We ran r2SCAN+rVV10 on PbF$_4$ (#139) and found that its net magnetic moment μ is 0.00 Bohr magnetons per atom.

Experimentally, PdLi (P-6m2) has a volume of 13.70 Å³/atom (diffraction). When PdLi (#166) is calculated with DFT (r2SCAN), the volume is 13.7 Å3/atom.

When NaSc(SO4)2 (C2/m) is calculated with DFT (r2SCAN), the volume is 13.1 Å3/atom.

When Ca$_2$BrF$_2$ (#129) is calculated with DFT (r2SCAN), the optical transmission window width above the lowest-energy plasmon is 3.63 eV, the bandwidth of hyperbolic dispersion is 1.26 eV, the chroma C* is 8, the L* value is 25, the CIE a* is 0.00 and the CIELAB b* is -8.

We ran DFT (r2SCAN) on GaScZn$_3$O$_6$ (#160) and found that its largest eigenvalue of κ$_{lat}$ (r2SCAN, phonon BTE, T = 300 K) is 23.61 W/m-K, its phonon mean free path at which the normalized cumulative κ$_L$ reaches 0.5 (BTE with r2SCAN, T = 300 K) is 73.4 nm, its mean κ$_{lat}$ at 300 K with no phonon–isotope scattering (r2SCAN phonon BTE) is 19.81 W/m-K and its 4-phonon to total scattering rate ratio for heat-carrying modes (phonon BTE, r2SCAN, 300 K) is 7 %.

We ran r2SCAN+rVV10, averaged at 300 K on AuCs$_3$CN$_2$ (#47) and found that its average hole effective mass is 7.68 m₀.

When SnKSb (#160) is calculated with r2SCAN+rVV10, the enthalpy of formation is -0.42 eV/atom.

We ran linear response in PBEsol on RuNb$_7$ (#229) and found that its electron-phonon coupling constant λ is 0.60.

When CuAgBr$_2$ (#115) is calculated with hybrid DFT (HSE06), the calculated band-gap energy is 2.00 eV.

We ran DFT (r2SCAN) on Li2PdH4 (I4/mmm) and found that its enthalpy of formation is -0.34 eV/atom.

When GaGeSiAs (#160) is calculated with hybrid DFT (HSE06), the calculated band-gap energy is 1.39 eV.

We ran DFT-PBEsol on Al$_2$PdMg$_6$ (#189) (compare: mixture) and found that its volume V from the PBE functional revised for solids (PBEsol) is 19.34 Å3/atom and its energy of formation ΔE$_f$ (GGA-PBEsol) is -0.179 eV/atom.

We ran DFT (r2SCAN) on SnAg$_7$ (#225) and found that its enthalpy of formation is 0.01 eV/atom.

We ran DFT (r2SCAN) on Au$_3$Ag (#139) and found that its theoretical density is 16.62 g/cm³, its formation energy with respect to competing phases is -6 meV per atom, its cohesive energy is 3.34 eV/atom and its Fermi-level density of states is 0.26 per eV per atom.

Measurements on PbBi2Se4 (R-3m) find a band gap of 0.32 eV. We ran hybrid DFT (HSE06) on PbBi2Se4 (R-3m) and found that its calculated direct band gap is 0.90 eV and its calculated band gap in the presence of spin-orbit coupling is 0.21 eV.

When Ba2CaUO6 (P21/c) (temperature: 300) is calculated with DFT (r2SCAN), the largest eigenvalue of κ$_{lat}$ (r2SCAN, phonon BTE, T = 300 K) is 1.80 W/m-K, the lowest directional κ$_L$ at 300 K (r2SCAN, phonon BTE) is 1.43 W/m-K, the κ$_L$,max/κ$_L$,min at 300 K (r2SCAN, BTE) is 1.26, the mean κ$_{lat}$ at 300 K with no phonon–isotope scattering (r2SCAN phonon BTE) is 1.62 W/m-K, the r2SCAN average phonon linewidth-to-frequency ratio at 300 K is 4.2 % and the wave-like tunneling fraction of the lattice thermal conductivity at 300 K calculated with r2SCAN is 22 %.